First-principles data

chromium silicon telluride, neutral chromium-on-silicon antisite defect in a sheet, 30 atoms/cell
functional: DFT (PBEsol)
net magnetic moment of the simulation cell (spin only): 20 μB
maximum atom-resolved spin moment: 2.793 μB

AlRh3 (space group P63/mmc), gallium dopant on an aluminum site, 1/6 substitution
functional: PET-OMAD-S (machine-learned potential)
substitutional energy: 0.70 eV

CoNiAlAs (space group Pmc21)
functional: MACE-MPA-0 (machine-learned potential)
G_Hill: 47.11 GPa
Young's modulus (Voigt–Reuss–Hill average): 127.2 GPa

Hf4CN (space group Cmmm), (010) surface, thickness t = 11.3 Å
functional: DFT (PBEsol)
calculated Eg: 0.00 eV

LuLa3O6 (space group Cm)
functional: DFT (PBE)
remark: doubtful
hole eff. mass (directional harmonic avg.): 1.341 m₀

Al6NbTi (space group C2/m)
functional: PW91
density of states within about 0.4 eV of the Fermi energy: 0.327 states/eV per atom

Bi2ScSbSe2Te4, neutral Sb-on-Bi antisite (6-fold site) in a sheet, 20-atom cell
functional: DFT (PBE)
remark: doubtful
E_vac − E_VBM: 5.44 eV

WTi (space group Cmmm), (100) surface, thickness t = 7.8 Å
functional: DFT (PBEsol)
γ_surf: 2.86 J/m²

AlMoB MAB phase (space group Cmcm), (001) surface, thickness t = 6.2 Å
functional: r2SCAN meta-GGA
density of states within about 0.2 eV of the Fermi energy: 0.656 states/eV per atom

ordered Sn0.5Ge0.25Si0.25 (space group P3m1), gallium dopant on a silicon site (next to 1 Ge and 3 Sn), 1/8 substitution
functional: DFT (PBEsol)
remark: doubtful
substitutional energy: -0.30 eV

wurtzite indium arsenide
functional: HSE06 hybrid DFT
calculated Eg: 0.22 eV
measured: InAs (wurtzite, P63mc): band gap 0.48 eV (nanostructure, 10 K, polarized photocurrent spectroscopy)

GaB4P5 (space group Cm), neutral gallium-on-phosphorus antisite defect (site 1 of 5), 30 atoms/cell
functional: PBE+D3(BJ)
calculated largest spacing between adjacent energy levels near the Fermi level: 0.216 eV
calculated highest occupied to lowest unoccupied eigenvalue gap: 0.000 eV

rock salt indium nitride (space group Fm-3m), neutral nitrogen vacancy, 32 atoms/cell
functional: PBE+D3(BJ)
remark: doubtful
density of states within about 0.4 eV of the Fermi energy: 0.085 states/eV per atom

GeSiN2O (space group Cm)
functional: SevenNet-l3i5 (machine-learned potential)
formation energy: -1.11 eV atom⁻¹

Al2GaSb3, slab cut parallel to the (11-20) plane, ≈9-Å-thick layer, film plane {110} in the underlying cubic frame, outermost Sb exchanged for As
functional: DFT (PBE)
EA: 4.09 eV

bcc iron, (001) surface, thickness t = 8.5 Å
functional: r2SCAN meta-GGA
magnetic moment: 2.81 μB per atom

CuPt-type GaAs0.5Sb0.5
functional: RPBE
remark: doubtful
density of states within about 0.2 eV of the Fermi energy: 0.026 states/eV per atom

Fe4Cr3 (space group C2/m), (100) surface, thickness t = 4.1 Å
functional: DFT (PBEsol)
remark: doubtful
density of states within about 0.2 eV of the Fermi energy: 1.073 states/eV per atom
spin polarization near EF: 21.94 %
maximum atom-resolved spin moment: 3.017 μB

ordered In0.5Ga0.5Se (space group R3m), 2D form, thickness 1 layer
functional: PBE+D3(BJ)
remark: doubtful
EA: 4.45 eV

CuZrSi2 (space group P4/nmm)
functional: PET-OMat-S (machine-learned potential)
cell volume per atom: 15.5 Å3/atom

WNb2TaO8 (space group Cmm2)
functional: DFT (PBEsol)
length of lattice vector a: 6.945 angstrom
unit-cell parameter b: 6.976 angstrom
c-axis length: 5.705 angstrom

FeB-type hafnium monosilicide (space group Pnma), niobium dopant on a hafnium site, dopant: Nb, 6.25%
functional: r2SCAN meta-GGA
density of states within about 0.4 eV of the Fermi energy: 0.267 states/eV per atom

GaFe3, slab cut parallel to the (111) plane, roughly 8 angstroms thick
functional: DFT-LDA
work function φ: 4.89 eV

ordered W0.5Mo0.5Al3 (space group P-1)
functional: revTPSS
magnetic moment: 0.12 μB per atom